First-principles data

Compound, Space group, System, Method, Remark, Result, experimental value
Sn6NiLa2, "Amm2, no. 38", -, r2SCAN meta-GGA, -, density 7.24 g/cm³; energy above competing phases -1 meV/atom; cohesive energy 4.11 eV/atom; states at Fermi level 0.29 per eV per atom, -
Cu2BaS2, "P21/c, no. 14", (100) slab, r2SCAN meta-GGA, -, ionization potential 3.1 eV, -
Ti2Zn3Si, Fmmm, -, r2SCAN meta-GGA, the magnetic order is undecided, net moment 0.0 μB per atom, -
NiSi2Se5F, P-1, -, r2SCAN+rVV10, -, density 3.93 g/cm³; energy above competing phases 136 meV/atom; cohesive energy 3.95 eV/atom; states at Fermi level 0.14 per eV per atom, -
Mg4Ni2GeO8, I4/mmm, -, r2SCAN+U, -, net moment 0.0 μB per atom, -
Cu2NiIn, C2/m, -, r2SCAN meta-GGA, -, net moment 0.0 μB per atom, -
GeV2N4, Fd-3m, -, DFT (PBEsol), the magnetic order is undecided, net moment 0.1 μB per atom, -
Mg3SbP, "R3m, no. 160", -, r2SCAN+rVV10, -, volume 25 Å³ per atom, -
Ti3SrO4, "Ama2, no. 40", -, r2SCAN+U, -, energy of formation -2.7 eV per atom, -
Cs2NaInBi2, Ibam, -, r2SCAN meta-GGA, -, volume 42 Å³ per atom, -
MgAs2O6, P-31m, -, r2SCAN+U, -, net moment 0.0 μB per atom, -
Fe3K4BO8, "Cc, no. 9", -, r2SCAN+U, -, largest atomic moment 3.68 μB; magnetisation 0.00 T; lead of parallel spins over the best other order -160 meV per magnetic atom, -
Sr2N2Se, I41/amd, -, r2SCAN meta-GGA, -, shear modulus 32 GPa; Young's modulus 81 GPa, -
WNbAlMgN4, "Pbcm, no. 57", -, r2SCAN meta-GGA, -, density 8.35 g/cm³; energy above competing phases 71 meV/atom; cohesive energy 6.07 eV/atom, -
rubidium hexafluorogermanate, "Cc, no. 9", -, r2SCAN meta-GGA, -, volume 19 Å³ per atom, Rb2GeF6 (P63mc): volume 16.35 Å³/atom (diffraction)
ZnCu2V, "P4/mmm, no. 123", -, r2SCAN meta-GGA, -, volume 13 Å³ per atom, -
Na4SiTe4, "P-43m, no. 215", (210) slab, r2SCAN meta-GGA, -, surface energy 0.1 J/m², -
Cd3Cu2O5, "C2/c, no. 15", -, r2SCAN+U, the magnetic order is undecided, largest atomic moment 0.66 μB; magnetisation 0.19 T; lead of parallel spins over the best other order 0.0 meV per magnetic atom, -
Al2FeZnTe6, "P1, no. 1", spin polarisation off, r2SCAN+rVV10, -, volume 30 Å³ per atom, -
SiTe2Se2, "P31, no. 144", -, r2SCAN+rVV10, -, energy of formation -0.2 eV per atom, -
BiTe3, R-3m, -, r2SCAN+rVV10, -, bulk modulus 29 GPa, -
SiTeI2, "Pna21, no. 33", -, r2SCAN meta-GGA, -, density 3.96 g/cm³; energy above competing phases 5 meV/atom; cohesive energy 2.67 eV/atom, -
Ra2SiO4, "P-3m1, no. 164", -, r2SCAN meta-GGA, -, net moment 0.0 μB per atom, -
AlCoO3, "R-3, no. 148", -, r2SCAN+U, -, shear modulus 161 GPa; Young's modulus 401 GPa, -
Hf2SrO5, "P21/c, no. 14", -, r2SCAN meta-GGA, -, energy of formation -3.6 eV per atom, -
Ta2ZrB4, "Immm, no. 71", spin polarisation off, r2SCAN meta-GGA, -, volume 11 Å³ per atom, -
vanadium(IV) telluride, "Pnnm, no. 58", -, r2SCAN+rVV10, -, volume 26 Å³ per atom, VTe2 (C2/m): volume 24.47 Å³/atom (diffraction)
NiFe2O4, C2/m, -, r2SCAN+U, -, energy of formation -1.6 eV per atom, "NiFe2O4 (trevorite, Fd-3m): formation enthalpy -1070.5 kJ/mol, or -1.585 eV/atom (298 K)"
NiPd6Te, Fm-3m, "u: 3.5, double counting: fixed, bands: pbesol, kelvin: 600", "PBEsol+DMFT at 600 K with U = 3.5 eV and a fixed double counting, paramagnetic", -, "paramagnet's gap by DMFT 0.0 eV; mass enhancement by DMFT 1.40; electronic heat capacity coefficient γ by DMFT, per formula unit 43.1 mJ/(mol K²); paramagnet's largest lasting local moment along one axis by DMFT 0.50 μB; largest instantaneous local moment along one axis by DMFT 1.09 μB", -
dimolybdenum trioxide, "R-3c, no. 167", (0001) slab, r2SCAN meta-GGA, -, work function 4.6 eV, -
Al8FeMn2, "Cmcm, no. 63", spin polarisation off, r2SCAN meta-GGA, -, density 4.18 g/cm³; cohesive energy 3.76 eV/atom; states at Fermi level 0.634 per eV per atom, -
AlMn4Ti3, "Im-3m, no. 229", -, DFT (PBEsol), -, energy of formation -0.3 eV per atom, -